{"formula": "MnCo2Pb3", "sg": "Cmmm", "xc": "HSEsol", "remark": "without LO-TO splitting", "highest optical phonon frequency at Γ [cm^-1]": 228}
{"formula": "CaCrMnP2", "sg": "I-4m2, No. 119", "case": "-1.5% (100) biaxial strain", "xc": "PET-OMat-S (machine-learned potential)", "remark": "without LO-TO splitting", "highest optical phonon frequency at Γ [cm^-1]": 404}
{"formula": "RbTcF6", "sg": "Fm-3m, No. 225", "case": "+2% (110) biaxial strain", "xc": "PBEsol", "remark": "without LO-TO splitting", "highest optical phonon frequency at Γ [cm^-1]": 657}
{"formula": "zinc telluride (ZnTe)", "sg": "P63mc, No. 186", "case": "external pressure of 4 GPa", "experiment": "ZnTe (zinc blende, F-43m) at ambient pressure: highest zone-centre phonon = 177 cm⁻¹ (single crystal, 300 K, off-resonance Raman)", "xc": "r2SCAN", "remark": "without LO-TO splitting", "highest optical phonon frequency at Γ [cm^-1]": 218}
{"formula": "Cs4SiGeS6", "sg": "Cm, No. 8", "case": "external pressure of 8 GPa", "xc": "PET-MAD-S 1.6+D3(BJ) (machine-learned potential)", "remark": "without LO-TO splitting", "highest optical phonon frequency at Γ [cm^-1]": 615}
{"formula": "Pb3Ge5", "sg": "Amm2, No. 38", "xc": "r2SCAN", "remark": "without LO-TO splitting", "highest optical phonon frequency at Γ [cm^-1]": 229}
{"formula": "β-ZrSi", "sg": "Cmcm", "case": "+1% biaxial strain in the (010) plane", "xc": "HISS", "remark": "without LO-TO splitting", "highest optical phonon frequency at Γ [cm^-1]": 397}
{"formula": "BaAg2Ga2", "sg": "I4/mmm, No. 139", "xc": "HSE06", "remark": "without LO-TO splitting", "highest optical phonon frequency at Γ [cm^-1]": 171}
{"formula": "K2TeBr3Cl3", "sg": "Cm", "xc": "HSE06", "remark": "without LO-TO splitting", "highest optical phonon frequency at Γ [cm^-1]": 265}
{"formula": "NaLiO", "sg": "F-43m, No. 216", "xc": "LDA", "remark": "without LO-TO splitting", "highest optical phonon frequency at Γ [cm^-1]": 392}
{"formula": "WRuCoIr", "sg": "Pmmm, No. 47", "xc": "r2SCAN", "remark": "without LO-TO splitting", "highest optical phonon frequency at Γ [cm^-1]": 221}
{"formula": "Cu2CdSiSeTe3", "sg": "Cm, No. 8", "case": "uniaxial strain ∥ [100]: -3%, transverse dimensions constant", "xc": "PBEsol", "remark": "without LO-TO splitting", "highest optical phonon frequency at Γ [cm^-1]": 380}
{"formula": "V5Al", "sg": "Cmmm", "case": "at 5 GPa", "xc": "HISS", "remark": "without LO-TO splitting", "highest optical phonon frequency at Γ [cm^-1]": 414}
{"formula": "V3Rh2Pt", "sg": "P4/mmm, No. 123", "xc": "SevenNet-0 (machine-learned potential)", "remark": "without LO-TO splitting", "highest optical phonon frequency at Γ [cm^-1]": 275}
{"formula": "PbSn4Se5", "sg": "C2/m, No. 12", "xc": "PBEsol", "remark": "without LO-TO splitting", "highest optical phonon frequency at Γ [cm^-1]": 140}
{"formula": "Zr2RuRh", "sg": "Fm-3m, No. 225", "xc": "SG4", "remark": "without LO-TO splitting", "highest optical phonon frequency at Γ [cm^-1]": 209}